## monoclinic GeSi2N4 (Cc), -1% strain applied along the [001] axis
MACE-MPA-0 (machine-learned potential) results
energy relative to the unstrained structure: 1.406 meV per atom
uniaxial stress σ (positive in tension): -4.367 GPa

## monoclinic indium aluminum nitride In3AlN4 (Pm), -1.5% strain applied along the [010] axis
DFT (PBE) results
theoretical Eg: 0.24 eV

## HfZrS4 (P2/m)
PBE+D3(BJ) results
mh* (harmonic average over directions): 0.636 m₀

## cubic intermetallic YPb3 (Pm-3m)
AM05 results
average DOS within approximately ±0.2 eV of the Fermi level: 0.594 states/eV per atom
⟨vF⟩: 6.454 10⁵ m/s

## orthorhombic NbWCN (Pmm2)
DFT (PBEsol) results
ρ: 11.98 g/cm3
mean NN distance: 2.195 angstrom
lattice constant a: 2.840 angstrom
b: 2.920 angstrom
c lattice constant: 5.061 angstrom
⟨dNN⟩ (Nb site, 6-fold coordination): 2.217 angstrom

## cubic barium zirconate, -1% strain applied along the [111] axis
RPBE results
energy relative to the unstrained structure: 1.059 meV per atom
uniaxial stress σ (positive in tension): -2.126 GPa

## orthorhombic copper(II) fluoride (Pbca), -1% strain applied along the [100] axis
rVV10 results
highest spin magnetic moment among all atomic sites: 0.642 μ_B
energy relative to the unstrained structure: 0.278 meV per atom
uniaxial stress σ (positive in tension): -0.666 GPa
observed: unstrained CuF2 (monoclinic distorted rutile, P21/c): ordered moment = 0.75 μB (for Cu, neutron powder diffraction)

## orthorhombic intermetallic PtCuAl4 (Cmmm)
PET-MAD-S 1.6 (machine-learned potential) results
E_f: -0.39 eV/atom

## orthorhombic Ge2SSe (Pmn2_1)
DFT-LDA results
remark: without LO-TO splitting
ω_max(Γ): 284 cm⁻¹

## monoclinic In4S3Se3 (P2/m)
PBE+D3(BJ) results
E_f: -0.57 eV/atom

## Ag3Fe2CoO6 (C2/m)
r2SCAN meta-GGA results
highest spin magnetic moment among all atomic sites: 4.090 μ_B

## rhombohedral scandium oxide (R-3c)
rSCAN results
theoretical Eg: 4.76 eV
observed: Sc2O3 (Ia-3): band gap = 6.0 eV (approximate)

## orthorhombic calcium tin antimonide Ca2SnSb (Amm2), +2.4% biaxial strain in (010), no Poisson relaxation
DFT-LDA results
remark: doubtful
energy relative to the unstrained structure: 9.612 meV per atom

## K2Mn6O13 (C2/m)
PBE+U results
E_f: -1.79 eV/atom

## tetragonal niobium zirconium oxide Nb3ZrO8 (I-42m), biaxially strained by -0.75% in the (110) plane
DFT (PBEsol) results
energy relative to the unstrained structure: 0.444 meV per atom
mean in-plane stress σ∥ (positive = tensile): -1.145 GPa

## tetragonal lead tungsten sulfide PbWS4 (I4_1/a)
DFT (PBEsol) results
ρ: 5.863 g/cm3
mean NN distance: 2.322 angstrom
lattice constant a: 6.160 angstrom
c lattice constant: 15.51 angstrom
first-shell ⟨d⟩ at the S site: 2.198 angstrom

## hexagonal zinc telluride (P6_422), biaxially strained by +0.75% in the (0001) plane
DFT-LDA results
energy relative to the unstrained structure: 0.797 meV per atom
mean in-plane stress σ∥ (positive = tensile): 0.695 GPa

## galena (PbS) (Fm-3m), +1% biaxial strain in the (001) plane
DFT (PBE) results
energy relative to the unstrained structure: 2.204 meV per atom
mean in-plane stress σ∥ (positive = tensile): 1.288 GPa

## VNbCP (P-6m2), -2.4% biaxial strain in the (10-10) plane
DFT (PBEsol) results
c lattice constant: 10.88 angstrom
ρ: 6.613 g/cm3
mean NN distance: 2.176 angstrom
shortest bond length from C to its first coordination sphere: 2.045 angstrom
longest C–neighbour distance in the first coordination sphere: 2.208 angstrom
strain perpendicular to the (10-10) plane: 2.023 %

## monoclinic In2V2O3S3 (C2), NM calculation
DFT-LDA results
remark: doubtful: it includes the strain energy of another functional's geometry
energy difference E − EFM (reference initialized as FM): 48.00 meV per V atom

## orthorhombic cadmium tin oxide CdSn3O4 (Pmm2), external pressure of 3 GPa
DFT-LDA results
remark: doubtful
average DOS within approximately ±0.2 eV of the Fermi level: 0.132 states/eV per atom

## LaCoInGa (Cmmm)
MACE-MPA-0 (machine-learned potential) results
remark: without LO-TO splitting
ω_max(Γ): 214 cm⁻¹

## SnSb2S2Te2, free-standing 2D crystal, +0.5% in-plane biaxial strain
revPBE results
remark: doubtful
ionization energy: 4.43 eV

## orthorhombic GeSiCSn (Pmm2), external pressure of 3 GPa
revPBE results
average DOS within approximately ±0.2 eV of the Fermi level: 0.243 states/eV per atom
⟨vF⟩: 8.888 10⁵ m/s

## Cu2HgPbTe4 (I-42m)
AM05 results
theoretical Eg: 0.00 eV

## SnGeO4 (Cmmm), -1.2% uniaxial strain along [010]
rigid-ion Morse (force field) results
remark: without LO-TO splitting
ω_max(Γ): 933 cm⁻¹

## hexagonal NiBNP (P-6m2), biaxially strained by +1.2% in the (0001) plane
rev-vdW-DF2 results
cell volume per atom: 13.8 A^3/atom

## MgCoO2 (Pmmm), on the lattice of CdCoO2
DFT (PBE) results
mean NN distance: 2.269 angstrom
⟨dNN⟩ (Mg site, 6-fold coordination): 2.285 angstrom

## tetragonal calcium manganese iron phosphide CaMnFeP2 (I-4m2), biaxially strained by +2% in the (001) plane
PET-OMat-S (machine-learned potential) results
energy relative to the unstrained structure: 9.154 meV per atom
mean in-plane stress σ∥ (positive = tensile): 4.846 GPa

## HfTiCN (P3m1)
PET-MAD-S 1.6 (machine-learned potential) results
C44: 100.5 GPa
Poisson's ratio (Hill): 0.250
longitudinal sound speed in the polycrystalline material: 6.648 km/s
S-wave velocity of the polycrystalline material: 3.837 km/s
θD from elastic constants: 570.9 K
observed: HfTiCN (alloy, Fm-3m): Poisson's ratio = 0.21 (sound velocity)

## hexagonal intermetallic InSn (P6_3/mmc)
DFT (PBEsol) results
B0: 46 GPa

## cubic intermetallic LiAuAgAl (F-43m)
PBE+D3(BJ) results
average DOS within approximately ±0.2 eV of the Fermi level: 0.263 states/eV per atom
⟨vF⟩: 12.17 10⁵ m/s